Simulation summary

Compound, Symmetry, Case, experiment, Method, Remark, Volume [Å³ per atom]
cubic CdIr7, Fm-3m, -, -, DFT (r2SCAN), -, 15
CuCoP2O7, C2, at 8 GPa, "CuCoP2O7 (P1) at ambient pressure: volume = 10.79 Å³/atom (293 K, diffraction)", DFT (r2SCAN), -, 10
orthorhombic SnPdS, Pca21, -, -, DFT (PBEsol), -, 19
orthorhombic AlZn5Ag2, Pbam, -, -, DFT (r2SCAN), -, 15
tetragonal MnCuSrGe2, I-4m2, -, -, DFT-LDA, -, 18
orthorhombic PdPt2Fe3Mn2, Pmm2, -, -, DFT (PBEsol), not the ground state, 13
cubic ordered TiRhSb0.75As0.25, P-43m, -, -, hybrid DFT (HSE06), -, 18
fluorite AmO2, -, (001) plane strained biaxially by +0.75%, unstrained AmO2 (Fm-3m): volume = 12.95 Å³/atom (diffraction), DFT (r2SCAN), -, 13
trigonal Al6Cu2CoPt, P3m1, -, -, EAM (force field), -, 16
tetragonal NiMnCo2Fe6, P4mm, "P4mm ordered phase, 0% dissimilar pairs", -, MEAM (force field), -, 12
trigonal ordered Mn2HgS2.5Se0.5, P3m1, -, -, DFT (PBEsol), -, 23
triclinic ordered BaAg2SnSe0.5S2.5Te, P1, -, -, DFT (PBEsol), -, 27
tetragonal Al3Ni2, I4/mmm, -, -, DFT (r2SCAN), -, 12
tetragonal Ti5Co4Nb, P4/mmm, 9 GPa, -, DFT (r2SCAN), -, 13
triclinic C10H8BF2N2, P-1, -, -, r2SCAN+D3(BJ), -, 9
B2 ZnY, Pm-3m, -, volume = 22.90 Å³/atom (diffraction), DFT (PBEsol), -, 22